{"formula": "In2GaAl2N5", "sg": "R3m, #160", "case": "+2% strain along [1-100], no Poisson relaxation", "xc": "HSE06", "calculated E_gap [eV]": 1.85}
{"formula": "Hf2TaSe3Te3", "sg": "P3m1, #156", "xc": "rVV10", "c33 [GPa]": 45.96, "c44 [GPa]": 13.26, "νH": 0.238}
{"formula": "CaNiGe", "sg": "P4/nmm, #129", "xc": "MACE-MPA-0 (machine-learned potential)", "formation energy [eV per atom]": -0.55}
{"formula": "delafossite CuScO2", "sg": "R-3m", "xc": "WC", "remark": "doubtful: it includes the strain energy of another functional's geometry", "formation energy [eV per atom]": -2.48}
{"formula": "MnPtO4", "sg": "P-1, #2", "xc": "PBE0", "net magnetic moment μ [μ_B/atom]": 0.00}
{"formula": "RbYIn2F6", "sg": "R3, #146", "case": "under 3 GPa", "xc": "DD-RSH-CAM", "calculated E_gap [eV]": 5.28}
{"formula": "CsCl-type LaAg", "xc": "r2SCAN", "mean atomic volume [Å3/atom]": 27.8, "observed": "volume 26.58 Å³/atom (diffraction)"}
{"formula": "TaRu2Si", "sg": "P4/mmm, #123", "xc": "RPA@r2SCAN", "formation energy [eV per atom]": -0.50}